Calculated properties

Crystal & Space group & System & Functional & Result & experimental value \\
\hline
monoclinic CrMnB$_8$ & C2/m & biaxially strained by +0.5% in the (001) plane & DFT (PBEsol) & a 7.181 Å; unit-cell edge length b 2.893 Å; c-axis lattice parameter 7.118 Å; crystal density 4.393 g/cm^3; average distance from each atom to its closest neighbor 1.788 Å; shortest bond length from B to its first coordination sphere 1.716 Å & - \\
monoclinic GeSi$_5$N$_8$ & Pm & biaxially strained by -3% in the (010) plane & DFT (r2SCAN) & a 7.433 Å; unit-cell edge length b 2.975 Å; c-axis lattice parameter 7.452 Å; crystal density 3.775 g/cm^3; average distance from each atom to its closest neighbor 1.706 Å; shortest bond length from Si to its first coordination sphere 1.684 Å & - \\
Zn2NBr & Pnma & - & DFT (PBE) & a 6.276 Å; unit-cell edge length b 6.171 Å; c-axis lattice parameter 7.775 Å; crystal density 4.956 g/cm^3; average distance from each atom to its closest neighbor 2.084 Å; shortest bond length from N to its first coordination sphere 1.889 Å & - \\
tetragonal manganese disilicide (MnSi$_2$) & I4/mcm & - & DFT (PBE) & a 5.683 Å; c-axis lattice parameter 4.660 Å; crystal density 4.903 g/cm^3; average distance from each atom to its closest neighbor 2.410 Å; shortest Mn nearest-neighbor distance 2.330 Å & MnSi2 (phase not stated): density = 5.24 g/cm³ (286 K) \\
monoclinic CoPd$_2$NiGe$_4$ & Pm & -0.75% uniaxial deformation along [001] & DFT (LDA) & a 5.507 Å; unit-cell edge length b 3.413 Å; c-axis lattice parameter 5.953 Å; crystal density 9.217 g/cm^3; average distance from each atom to its closest neighbor 2.369 Å; shortest bond length from Ni to its first coordination sphere 2.391 Å & - \\
hexagonal Zr$_3$V$_2$HgPb$_3$ & P6$_3$/mcm & - & DFT (PBE) & a 8.707 Å; c-axis lattice parameter 5.847 Å & - \\
TiMn2 & P63/mmc & +2.4% biaxial strain in the (0001) plane & DFT (PBE) & a 4.850 Å; c-axis lattice parameter 7.656 Å; crystal density 6.717 g/cm^3; average distance from each atom to its closest neighbor 2.488 Å; shortest bond length from Mn to its first coordination sphere 2.346 Å; distance from manganese to the furthest atom in its first coordination sphere 2.504 Å & unstrained TiMn2 (P63/mmc): a = 4.833, c = 7.938 Å (diffraction) \\
monoclinic W$_2$Mo$_2$SeS$_7$ & Cm & - & PBE+D3(BJ) & a 24.99 Å; unit-cell edge length b 3.166 Å; c-axis lattice parameter 5.481 Å; crystal density 6.773 g/cm^3; average distance from each atom to its closest neighbor 2.413 Å; conventional unit-cell parameter β 102.7 deg & - \\
tetragonal Zn$_5$S$_2$Se$_2$Te & I$\bar{4}$m2 & - & DFT (PBEsol) & a 3.984 Å; c-axis lattice parameter 27.86 Å; crystal density 5.082 g/cm^3; average distance from each atom to its closest neighbor 2.411 Å; shortest bond length from Se to its first coordination sphere 2.441 Å; distance from selenium to the furthest atom in its first coordination sphere 2.442 Å & - \\
cubic Pb$_2$ZrSnO$_6$ & Fm$\bar{3}$m & at 2.5 gigapascals & DFT (PBEsol) & a 8.156 Å; crystal density 8.818 g/cm^3; average distance from each atom to its closest neighbor 2.201 Å; shortest bond length from Sn to its first coordination sphere 2.028 Å; distance from tin to the furthest atom in its first coordination sphere 2.028 Å; (V − V$_0$)/V$_0$ -1.422 % & - \\
orthorhombic In$_3$GaAs$_4$ & Amm2 & - & DFT (PBE) & a 4.299 Å; unit-cell edge length b 8.607 Å; c-axis lattice parameter 12.17 Å; crystal density 5.263 g/cm^3; average distance from each atom to its closest neighbor 2.590 Å; shortest bond length from In to its first coordination sphere 2.639 Å & - \\
tetragonal Mn$_3$Co$_3$Sn$_2$ & P$\bar{4}$m2 & biaxially strained by -1.6% in the (001) plane & DFT (PBEsol) & a 3.665 Å; c-axis lattice parameter 7.831 Å; crystal density 9.141 g/cm^3; average distance from each atom to its closest neighbor 2.592 Å; shortest bond length from Sn to its first coordination sphere 2.592 Å; distance from tin to the furthest atom in its first coordination sphere 2.711 Å & - \\
tetragonal Pt$_4$AgCuIn$_2$ & P4/mmm & -4.5% uniaxial deformation along [110] & DFT (LDA) & a 3.945 Å; c-axis lattice parameter 7.814 Å; crystal density 16.15 g/cm^3; average distance from each atom to its closest neighbor 2.722 Å; shortest bond length from Pt to its first coordination sphere 2.722 Å; distance from platinum to the furthest atom in its first coordination sphere 2.856 Å & - \\
Ba3Zr2S7 & I4/mmm & - & DFT (r2SCAN) & a 5.013 Å; c-axis lattice parameter 25.73 Å; crystal density 4.205 g/cm^3; average distance from each atom to its closest neighbor 2.701 Å & a = 4.998, c = 25.502 Å (295 K) \\
monoclinic Sc$_2$InN$_3$ & C2/m & C2/m-ordered, unlike-pair fraction 44% & DFT (PBE) & a 16.78 Å; unit-cell edge length b 3.253 Å; c-axis lattice parameter 5.596 Å; crystal density 5.672 g/cm^3; average distance from each atom to its closest neighbor 2.257 Å; conventional unit-cell parameter β 108.9 deg & - \\
brookite titanium(IV) oxide & - & -3% uniaxial deformation along [001] & DFT (PBE) & a 5.220 Å; unit-cell edge length b 9.371 Å; c-axis lattice parameter 5.341 Å; crystal density 4.061 g/cm^3; average distance from each atom to its closest neighbor 1.891 Å; shortest bond length from O to its first coordination sphere 1.868 Å & TiO2 (oP24, Pbca): a = 9.19 Å (on the paper's own axes); unstrained TiO2 (brookite, Pbca): density = 4.17 g/cm³ (theoretical density) \\
HfZrTiN3 & Imm2 & - & DFT (PBEsol) & a 3.135 Å; unit-cell edge length b 4.441 Å; c-axis lattice parameter 9.396 Å; crystal density 9.130 g/cm^3; average distance from each atom to its closest neighbor 2.187 Å & - \\
monoclinic AsSb$_3$ & Cm & biaxially strained by +1% in the (100) plane & rVV10 & a 12.08 Å; unit-cell edge length b 4.270 Å; c-axis lattice parameter 4.915 Å; crystal density 5.773 g/cm^3; average distance from each atom to its closest neighbor 2.783 Å; shortest bond length from As to its first coordination sphere 2.706 Å & - \\
trigonal HfZr$_2$TiS$_8$ & P3m1 & - & rev-vdW-DF2 & a 3.587 Å; c-axis lattice parameter 23.07 Å; crystal density 4.298 g/cm^3; average distance from each atom to its closest neighbor 2.527 Å & - \\
warwickite-type MgFeBO$_4$ & - & - & PBE+U & a 9.374 Å; unit-cell edge length b 3.124 Å; c-axis lattice parameter 9.479 Å & a = 9.28, b = 9.422, c = 3.115 Å (orthorhombic warwickite, single crystal, 296 K, X-ray diffraction, on the paper's own axes) \\
orthorhombic Ta$_2$WMoS$_8$ & Pmm2 & +1.6% uniaxial deformation along [100] & PBE+D3(BJ) & a 3.284 Å; unit-cell edge length b 11.95 Å; c-axis lattice parameter 5.585 Å; crystal density 6.805 g/cm^3; average distance from each atom to its closest neighbor 2.423 Å; shortest bond length from Ta to its first coordination sphere 2.449 Å & - \\
zinc orthosilicate-II & - & biaxially strained by -1% in the (001) plane & DFT (PBE) & a 7.051 Å; c-axis lattice parameter 6.605 Å; crystal density 4.507 g/cm^3; average distance from each atom to its closest neighbor 1.748 Å; shortest bond length from O to its first coordination sphere 1.654 Å; distance from oxygen to the furthest atom in its first coordination sphere 1.654 Å & unstrained Zn2SiO4 (I-42d): a = 7.007, c = 6.464 Å (diffraction structure refinement); unstrained Zn2SiO4 (willemite, R-3): density = 3.9 g/cm³ \\
413 MAX phase Ti$_4$AlN$_3$ & - & biaxially strained by -1.6% in the (0001) plane & DFT (PBEsol) & a 2.918 Å; c-axis lattice parameter 23.47 Å; crystal density 4.998 g/cm^3; average distance from each atom to its closest neighbor 2.152 Å; shortest bond length from Ti to its first coordination sphere 2.036 Å; distance from titanium to the furthest atom in its first coordination sphere 2.105 Å & unstrained Ti4AlN3 (413 MAX phase, P63/mmc): density = 4.7 g/cm³; unstrained Ti4AlN3 (hexagonal, P63/mmc): a = 2.988 Å \\
Ti3PtSi4 & Pm & - & DFT (r2SCAN) & a 4.923 Å; unit-cell edge length b 3.712 Å; c-axis lattice parameter 6.458 Å; crystal density 6.348 g/cm^3; average distance from each atom to its closest neighbor 2.465 Å; conventional unit-cell parameter β 91.17 deg & - \\